## cubic Pb1 Se1 [Fm-3m], using the PbS cell parameters
GGA-PBEsol results
mean NN distance: 2.947 Å
mean Se-site bond distance (CN = 6): 2.947 Å

## cubic Ba3 Sr1 Te4 [Pm-3m], +1% [110] uniaxial strain
GGA-PBEsol results
mh* (harmonic average over directions): 0.354 mₑ
E_strained − E_unstrained: 0.464 meV per atom
uniaxial stress (+ tensile, − compressive): 0.367 GPa

## monoclinic Al5 Co1 Cu1 Ir1 Ru2 [Pm]
revTPSS results
remark: doubtful: it includes the strain energy of another functional's geometry
E_form: -0.66 eV/atom

## tetragonal Mg4 P2 Se1 [P4/mmm]
GGA-PBEsol results
volume: 21.2 Å3/atom

## tetragonal Mn5 Pt2 Re1 [P4/mmm], (001) plane strained biaxially by +3%, remaining dimensions unchanged
SevenNet-l3i5 (machine-learned potential) results
remark: doubtful: it relaxed to a cell whose proportions differ from the given one's by over 8%
E_strained − E_unstrained: 18.63 meV per atom
mean biaxial stress (tension positive): 7.495 GPa

## tetragonal Ba3 O9 Sn1 Ti2 [P4/mmm], biaxial ε∥ = +1%, (100) plane
CHGNet 0.3.0 (machine-learned potential) results
E_strained − E_unstrained: 2.262 meV per atom
mean biaxial stress (tension positive): 2.516 GPa

## orthorhombic Cs2 O3 Pb1 [Cmc21], +2% [001] uniaxial strain
HSE03 results
theoretical Eg^dir: 2.459 eV

## hexagonal C1 W1 [P63mc], biaxial ε∥ = +1%, (0001) plane
AM05 results
remark: doubtful
electronic DOS in a window of about ±0.2 eV centered on the Fermi energy: 0.440 states/eV per atom

## tetragonal Co1 Fe2 Ni1 [P4/mmm]
GGA-PBE results
product of resistivity and electron mean free path, averaged over directions: 6.899 10⁻¹⁶ Ω m²
ρλ figure of merit for basal-plane transport: 7.327 10⁻¹⁶ Ω m²
c-axis resistivity scaling figure of merit (ρ0λ): 6.176 10⁻¹⁶ Ω m²

## TiMn2 [P63/mmc], -0.75% biaxial strain in the (0001) plane
rSCAN results
electronic DOS in a window of about ±0.4 eV centered on the Fermi energy: 1.200 states/eV per atom

## Re2Se3S, sheet, -1.5% biaxial strain in its plane
GGA-PBE results
mh* (harmonic average over directions): 1.448 mₑ

## Pt2 S1 Se3, ultrathin sheet, using the Ge2SSe3 cell parameters
GGA-PBEsol results
remark: doubtful
CBM depth below vacuum: 4.23 eV

## rhombohedral Ga1 In1 O4 Zn1 [R3m], +0.5% [11-20] uniaxial strain
GGA-PBE results
E_strained − E_unstrained: 0.120 meV per atom
uniaxial stress (+ tensile, − compressive): 0.738 GPa

## rhombohedral Au6 Cd1 Se6 Zr1 [R3]
GGA-PBEsol results
E_form: -0.24 eV/atom

## cubic Ba1 Cr1 Nb1 O6 Pb1 [F-43m]
GGA-PBEsol results
E_form: -2.37 eV/atom

## rhombohedral Pb1 Sn1 [R-3m]
DFT-LDA results
volume: 28.2 Å3/atom

## orthorhombic F6 Fe1 K2 Mg1 [Cmmm]
PBE+U results
total magnetic moment per atom: 0.40 μB/atom

## cubic perovskite BaZrO3
PBE0@PBE results
theoretical Eg^dir: 5.994 eV
experiment: smallest direct gap 5.3 eV (cubic perovskite, Gamma-Gamma)

## tetragonal Al4 As1 N2 Sb1 [P-42m]
GGA-PBEsol results
remark: without LO-TO splitting
highest Γ-point phonon frequency: 677 cm⁻¹

## cubic double perovskite Ba2BiTaO6, biaxial ε∥ = +1%, (110) plane
HSEsol results
theoretical Eg^dir: 3.594 eV
experiment: Ba2BiTaO6 (R-3): band gap 3.2 eV (film, 40 nm, optical absorption)

## tetragonal Ga1 Mg1 Zn1 [I-4m2]
GGA-PBEsol results
E_form: 0.19 eV/atom

## Mn3Fe5 [Cmm2]
MACE-MPA-0 (machine-learned potential) results
Voigt–Reuss–Hill shear modulus: 85.42 GPa
Hill-averaged Young's modulus: 210.4 GPa

## Rb4Ni6AuSn2 [R-3m]
GGA-PBE results
volume: 25.4 Å3/atom

## SnGe [I212121], -2.4% biaxial strain in the (001) plane
DFT-LDA results
theoretical energy gap: 0.00 eV